NbVAs (P-62m) / r2SCAN / theoretical band gap 0.00 eV
C₂Ir₂La₃Sb (Pmmm) / r2SCAN+rVV10 / theoretical band gap 0.00 eV
Pb2ScSbO6 (R3) / DD-RSH-CAM with spin-orbit coupling / theoretical band gap 4.52 eV
Cu2SO4 (P-421c) / HSE06 / theoretical band gap 3.32 eV
Ca₄S₅Sn (I4/mmm) / HSE06 / theoretical band gap 0.77 eV
IO₄PbRe (P3m1) / r2SCAN+rVV10 / theoretical band gap 2.20 eV
Zn10As2S13 (Cm) / HSE06 / theoretical band gap 2.41 eV
thortveitite-type magnesium diarsenate / an optimally tuned hybrid with spin-orbit coupling / theoretical band gap 7.20 eV
CuIn₅S₈ (F4̄3m) / r2SCAN+rVV10 / theoretical band gap 0.45 eV [measured: CuIn5S8 (alloy, Fd-3m): band gap = 1.5 eV (optical gap)]
CdCl (cadmium monochloride) (C2/m) / r2SCAN+rVV10 / theoretical band gap 2.34 eV
F₂GeIK (P2₁/m) / HSE06 / theoretical band gap 3.99 eV
S₃SbSc (Pnma) / HSE06 / theoretical band gap 1.98 eV
Ga2O3 (Cmc21) / r2SCAN+rVV10 / theoretical band gap 3.17 eV [measured: Ga2O3 (C2/m): band gap = 4.9 eV (bulk)]
Rb₂Te (dirubidium telluride) (P6₃/mmc) / DD-RSH-CAM with spin-orbit coupling / theoretical band gap 3.03 eV [measured: Rb2Te (phase not stated): band gap = 3.3 eV]
GeS₃Sc (R3̄) / HSE06 / theoretical band gap 1.99 eV
InSb₂Te (R3̄m) / r2SCAN / theoretical band gap 0.00 eV
KNaB2O4 (C2) / HSE06 / theoretical band gap 6.04 eV
B₂S₄Yb (I422) / r2SCAN+rVV10 / theoretical band gap 0.00 eV
half-Heusler YNiBi (F-43m) / HSE06 / theoretical band gap 0.31 eV
CuHfSe₅Ta (Cmc2₁) / HSE06 / theoretical band gap 0.00 eV
LiInO2 (I41/amd) / HSE06 / theoretical band gap 3.45 eV [measured: band gap = 4.0 eV (tetragonal, powder, UV-vis diffuse reflectance)]
Ba₂BiI (R3̄m) / HSE06 / theoretical band gap 1.36 eV
O₄SeTi (P2₁/c) / HSE06 / theoretical band gap 3.88 eV
Y3Ag2Hg3 (P-62m) / r2SCAN+rVV10 / theoretical band gap 0.00 eV